DFT results

compound, symmetry, case, method, remark, result, measured
O6Si2Sn, C2, at 16 GPa, AM05, doubtful, hole mass (harmonic mean over directions) 1.786 m_e, -
C6Si5Ta, P31m, -, PET-OMat-S (machine-learned potential), -, bulk modulus 198 GPa, -
S3SeTiW, P3m1, at 6 GPa, DFT-PBEsol, -, density of states within about 0.2 eV of the Fermi level 0.288 states/eV per atom, -
Cu2NiZn, P4/mmm, -, SevenNet-l3i5 (machine-learned potential), without LO-TO splitting, highest zone-center phonon 268 cm-1, -
CdMgS4Zn2, Amm2, "+3.6% biaxial strain in the (010) plane, other dimensions held", DFT-r2SCAN, -, "hole mass (harmonic mean over directions) 0.481 m_e; energy relative to the unstrained cell 25.23 meV/atom; mean in-plane stress, positive in tension 5.003 GPa", -
AlAsInSb, Pm, -, DFT-HSE06, -, computed band gap 0.7 eV, -
Al2Co5Pt, R-3m, -, DFT-PBE, -, density 9.286 g/cm³; mean distance to the nearest neighbour 2.441 Å; lattice constant a 4.091 Å; lattice constant c 20.12 Å; mean distance from the Co site to its first shell of neighbours 2.577 Å, -
NaCl-type tin monotelluride, -, -, DFT-r2SCAN, -, longitudinal speed of sound in a polycrystal 3.663 km/s; transverse speed of sound in a polycrystal 2.198 km/s; elastic Debye temperature 227.3 K, "longitudinal speed of sound 3005 m/s, transverse speed of sound 1750 m/s (ultrasonic pulse echo), Debye temperature 140 K (cubic)"
wurtzite gallium(III) phosphide, P63mc, -, r2SCAN+D3(BJ), -, bulk modulus 93 GPa, GaP (F-43m): bulk modulus 88.7 GPa
4H-germanium, -, -1.5% biaxial strain in the (0001) plane, DFT-PBE, -, volume 23 Å³/atom, unstrained Ge (Fd-3m): volume 22.63 Å³/atom (diffraction)
InNTi2 MAX phase, -, +3% uniaxial strain along [0001], DFT (LDA), -, mean transverse strain -0.867 %, -
TiWO5, Pm, at 7.5 GPa, DFT-PBEsol, doubtful, electron effective mass 0.68 m_e, -
ordered Ge0.5Si2.5N4, I-4, +3% biaxial strain in the (110) plane, HSE06@PBE, -, computed band gap 4.4 eV, -
ordered AlSe0.5S0.5, P-3m1, -, MACE-MPA-0+D3(BJ) (machine-learned potential), -, lowest optical phonon at the zone centre (negative if imaginary) 34.13 cm⁻¹, -
HfNbO8Ti2, Cmm2, -, PBE+U, -, magnetic moment 0.1 μB/atom, -
InGa2AlO6, R3, -, DFT-PBE, -, elastic Debye temperature 572.2 K, -